formula	symmetry	case	lab value	theory	cell volume per atom [Å3/atom]
SnC₂O₆	C222	-	-	PBEsol	12.0
orthorhombic NiSi	Pnma	+0.8% biaxial strain in the (001) plane	unstrained NiSi (Pnma): volume 12.10 Å³/atom (diffraction)	PBE	12.3
CoCu₇	Pmmm	-	-	PET-OMat-S (machine-learned potential)	11.7
Ga3InN4	P-43m	-	-	PBE+D3	12.8